{"compound": "Ag3Au3InSn intermetallic", "space_group": "P3m1, trigonal", "system": "2 + 2 superlattice", "method": "PET-OMAD-S (machine-learned potential)", "enthalpy of formation [eV per atom]": -0.08}
{"compound": "lithium copper antimonide (LiCuSb)", "space_group": "P6_3mc, hexagonal", "method": "PBE+D3(BJ)", "volume per atom [Å³/atom]": 17.4}
{"compound": "LiAsSe2", "space_group": "Cm, monoclinic", "method": "AM05", "theoretical energy band gap [eV]": 0.38, "experiment": "LiAsSe2 (Cc): band gap = 1.11 eV (powder)"}
{"compound": "Al2InN2Sb", "space_group": "Imm2, orthorhombic", "method": "revTPSS", "DOS within ~0.4 eV of E_F [states/eV per atom]": 0.173}
{"compound": "SnTiZrHfO8", "space_group": "C222, orthorhombic", "system": "2 + 2 superlattice", "method": "SevenNet-l3i5+D3(BJ) (machine-learned potential)", "enthalpy of formation [eV per atom]": -2.88}
{"compound": "Mo2S2TeSe", "space_group": "P3m1, trigonal", "system": "1 + 1 superlattice", "method": "PBE+D3(BJ)", "remark": "doubtful", "⟨ε_∞⟩": 15.32, "n_∞ (orientational average)": 3.914}
{"compound": "NbS2", "system": "sheet, two layers, turned 180°, S over S", "method": "PBE+D3(BJ)", "DOS within ~0.2 eV of E_F [states/eV per atom]": 0.848, "interlayer binding energy of the bilayer [J/m²]": 0.375}
{"compound": "Nb2S2TeSe", "space_group": "R3m, rhombohedral", "system": "1 + 1 superlattice", "method": "rev-vdW-DF2", "enthalpy of formation [eV per atom]": -0.95}
{"compound": "LiScSe2", "space_group": "P-6m2", "method": "PBEsol", "enthalpy of formation [eV per atom]": -1.41}
{"compound": "magnesium zinc cadmium telluride (MgZnCd2Te4)", "space_group": "Pmm2, orthorhombic", "system": "1 + 1 superlattice", "method": "BLYP", "remark": "doubtful: it includes the strain energy of another functional's geometry", "enthalpy of formation [eV per atom]": -0.63}
{"compound": "Bi2ScAlO6", "space_group": "R3", "system": "2 + 2 superlattice", "method": "SevenNet-0 (machine-learned potential)", "volume per atom [Å³/atom]": 12.7}
{"compound": "AlGaN2", "space_group": "Pmm2", "system": "3 + 3 superlattice", "method": "PBE", "mass density [g cm⁻³]": 4.623, "average nearest-neighbour interatomic distance [Å]": 1.922, "cell parameter a [Å]": 3.163, "cell length b [Å]": 9.498, "c lattice constant [Å]": 4.473, "average distance from Al to its 4 nearest neighbors [Å]": 1.914}
{"compound": "indium gallium telluride (InGaTe2)", "system": "two-dimensional crystal, two layers, parallel, Te over Te", "method": "PBEsol+D3", "theoretical energy band gap [eV]": 1.14}
{"compound": "cadmium mercury arsenide (CdHgAs4)", "space_group": "F222, orthorhombic", "system": "1 + 1 superlattice", "method": "LDA", "theoretical energy band gap [eV]": 0.00}
{"compound": "aluminum gallium phosphide (AlGaP2)", "space_group": "P-4m2, tetragonal", "system": "1 + 1 superlattice", "method": "GFN1-xTB (tight binding)", "incompressibility [GPa]": 69}
{"compound": "La2Br3Cl3", "space_group": "P-3", "system": "2 + 2 superlattice", "method": "LDA", "theoretical energy band gap [eV]": 3.84}
{"compound": "SnSi2GeO8", "space_group": "P-4m2, tetragonal", "system": "2 + 2 superlattice", "method": "PBEsol", "hole eff. mass (directional harmonic avg.) [m_e]": 2.734}
{"compound": "AlInAsP", "space_group": "Pmm2, orthorhombic", "method": "LDA", "volume per atom [Å³/atom]": 23.5}
{"compound": "Pt2Ru2GeSi3", "space_group": "Pm, monoclinic", "method": "PBE", "DOS within ~0.4 eV of E_F [states/eV per atom]": 0.240}
{"compound": "Al2Ga2P3As", "space_group": "Pm", "system": "2 + 2 superlattice", "method": "mBJ", "m_e* [m_e]": 0.37}
{"compound": "A15 IrMo3", "method": "PET-MAD-S 1.6 (machine-learned potential)", "volume per atom [Å³/atom]": 15.3}
{"compound": "NbSSe", "system": "two-dimensional crystal", "method": "r2SCAN", "DOS within ~0.2 eV of E_F [states/eV per atom]": 0.886}
{"compound": "AuNiPdSn intermetallic", "space_group": "P3m1, trigonal", "method": "LDA", "remark": "doubtful: it includes the strain energy of another functional's geometry", "enthalpy of formation [eV per atom]": -0.07}
{"compound": "LiAg", "space_group": "P-3m1", "system": "3 + 3 superlattice", "method": "PBEsol", "DOS within ~0.4 eV of E_F [states/eV per atom]": 0.336, "Drude plasma energy ħω_p averaged over directions [eV]": 7.170, "in-plane Drude plasma frequency [eV]": 7.801, "c-axis Drude plasma frequency [eV]": 5.703, "mean ρ_0 × λ over crystal directions [10⁻¹⁶ Ω m²]": 9.747, "resistivity–mean free path product in the basal plane [10⁻¹⁶ Ω m²]": 8.287}